Calculated properties

compound & symmetry & system & method & remark & result & experiment \\
\hline
hafnium zirconium titanium oxide (Hf2ZrTiO8) & No. 121 & under uniaxial strain of +2% in the [110] direction & r2SCAN meta-GGA & - & ⟨ε_⊥⟩ -1.001 % & - \\
CsRbF2 & P4/mmm & - & GGA-PBE & - & computed bandgap energy 5.0 eV & - \\
copper thallium telluride (Cu2TlTe2) & No. 139 & - & revPBE & - & atomic volume 27 Å³/atom & - \\
Cd4Al6O12S & No. 217 & under uniaxial strain of -1% in the [111] direction & PET-OMat-S+D3(BJ) (machine-learned potential) & - & atomic volume 15 Å³/atom & - \\
Ba2LaRuO6 & R-3 & - & RPBE & not the ground state & atomic volume 16 Å³/atom & Ba2LaRuO6 (P-1): volume 15.59 Å³/atom (diffraction) \\
Ge3CO8 & No. 5 & - & r2SCAN meta-GGA & - & effective mass of electrons 0.49 m₀ & - \\
Cs2Pb2Cl3IBr2 & No. 25 & +2% biaxial (001) strain at constant perpendicular cell length & PET-MAD-S 1.6 (machine-learned potential) & - & strain energy per atom 4.695 meV per atom; average of the two in-plane principal stresses (tension taken as positive) 0.883 GPa & - \\
iron palladium (FePd) & No. 166 & spins antiparallel between neighbouring (0001) planes & GGA-PBE & - & magnetization M 0.0 μB/atom & FePd (disordered fcc, Fm-3m): saturation moment per atom 1.5 μB (298 K, atomically disordered) \\
Ga6NAs5 & P3m1 & - & MACE-MPA-0+D3(BJ) (machine-learned potential) & - & bulk elastic modulus 76 GPa & - \\
rhombohedral bismuth iron oxide & - & under 8 GPa & r2SCAN meta-GGA & - & largest local magnetic moment (spin contribution) 3.926 μB & BiFeO3 (rhombohedrally distorted perovskite, R3c) at ambient pressure: ordered moment 4.11 μB (single crystal, for Fe) \\
6H-SiC & P63mc & +5.4% shear strain between [11-20] and [0001] & PBEsol+D3 & - & computed bandgap energy 1.6 eV & unstrained SiC (6-layer polytype, P63mc): band gap 3.02 eV (an indirect gap, less the exciton's binding energy, at 4.2 K, by photoluminescence) \\
Pb4Ge2Se4TeS & No. 38 & with the lattice vectors of Pb4Sn2Se4TeS & GGA-PBEsol & - & effective mass of electrons 1.47 m₀ & - \\
ZrPtS2Se2 & No. 156 & - & rev-vdW-DF2 & - & E_f -1.0 eV atom⁻¹ & - \\
Sn4SSe2Te & No. 6 & with the lattice vectors of Ge4SSe2Te & DFT-LDA & doubtful & mean density of states in a window of roughly ±0.2 eV centred on E_F 0.066 states/eV per atom & - \\
C49 hafnium digermanide & - & +1% (001) biaxial strain & PET-OMAD-S (machine-learned potential) & - & strain energy per atom 1.805 meV per atom; average of the two in-plane principal stresses (tension taken as positive) 1.667 GPa & - \\
titanium tungsten niobium oxide (TiW2NbO8) & No. 47 & under uniaxial strain of +2% in the [010] direction & MACE-MPA-0 (machine-learned potential) & doubtful: it relaxed to a cell whose proportions differ from the given one's by over 8% & atomic volume 12 Å³/atom & - \\